First-principles data

When Ti4In3 (P6/mmm) is calculated with r2SCAN, the log-log slope of magnetic moment versus volume is 14.3 and the bulk modulus (K) is 96.1 GPa. We ran r2SCAN+rVV10 on triclinic C₁₂H₁₂N₂O₁₆Yb₂ (P1̄, no. 2) and found that its single-crystal elastic constant C11 is 57.7 GPa, its single-crystal elastic constant C12 is 36.7 GPa, its single-crystal elastic constant C13 is 37.7 GPa, its single-crystal elastic constant C22 is 68.4 GPa, its single-crystal elastic constant C23 is 35.7 GPa and its single-crystal elastic constant C33 is 59.8 GPa. When cubic NbNi₄Zn (F4̄3m, no. 216) is calculated with r2SCAN, the number of 4d electrons per niobium atom in filled states is 4.5, the occupied Nb 4d band centre relative to EF is -3.16 eV, the number of 3d electrons per nickel atom in filled states is 8.9, the occupied Ni 3d band centre relative to EF is -2.39 eV, the number of 3d electrons per zinc atom in filled states is 9.9 and the occupied Zn 3d band centre relative to EF is -7.61 eV. When trigonal Sr₂(CN₂)F₂ (P3̄m1, no. 164) is calculated with r2SCAN shifted to the HSE06 gap, the ordinary refractive index at 589 nm is 1.55 and the index of refraction along c at a wavelength of 589 nm is 1.87. When monoclinic Cu₂PuO₂(PO₄)₂ (C2/m, no. 12) is calculated with r2SCAN, the density of states effective mass for electrons is 12 m₀, the conduction band effective density of states Nc at room temperature is 1.1e+21 cm^-3, the ΔE to next CB (same spin) is 0.12 eV, the hole mass is 4.2 m₀, the mh* (DOS) is 5.8 m₀ and the valence band effective density of states Nv at room temperature is 3.5e+20 cm^-3. When tetragonal Tl₂NbSCl₅ (I4mm, no. 107) is calculated with r2SCAN+rVV10, the VB1–VB2 splitting is 0.02 eV. In experiments on CaAg (alpha-TlI type, Cmcm), the formation enthalpy is -56 kJ/mol (solution calorimetry). We ran r2SCAN on CaAg (Pnma) and found that its formation energy from the elements is -0.3 eV atom⁻¹. When La2RuAgC (P4/mmm) is calculated with r2SCAN, the average Bader charge of La is 1.51 e, the average Bader charge of Ru is -0.53 e, the average Bader charge of Ag is -1.04 e and the average Bader charge of C is -1.45 e.